First-principles data

We ran DFT (PBEsol) on cobalt metal (Co) [Fm$\bar{3}$m] and found that its spin polarisation near the Fermi level is -68.47 % and its highest spin magnetic moment among all atomic sites is 1.734 Bohr magnetons. Experiment gives Co (cubic close-packed (fcc), nanocrystalline, Fm-3m) an ordered moment of 1.8 μB (film, 21.6 nm, for Co, 300 K, SQUID magnetometry).
When the (110) facet of Fe-Pt-Pd compound Fe$_2$PtPd [Pmmm] (film thickness 4.3 Å) is calculated with DFT (PBEsol) (remark: doubtful), the spin polarisation near the Fermi level is -57.40 %.